| compound | space group | theory | result | expt. |
|---|---|---|---|---|
| LiOH | P4/nmm, #129 | r²SCAN | formation energy per atom -1.63 eV atom⁻¹ | formation enthalpy -484.93 kJ/mol (298.15 K) |
| YCo3B2 | P6/mmm | RPBE | μ_spin(Co) 0.00 Bohr magnetons | - |
| B1 GdAs | - | LAK | lattice constant a 5.969 Å | a = 5.86 Å (NaCl structure) |
| Na3Si17 | Fd-3m | LAK | lattice constant a 14.738 Å | a = 14.712 Å (clathrate-II, 300 K, synchrotron powder XRD) |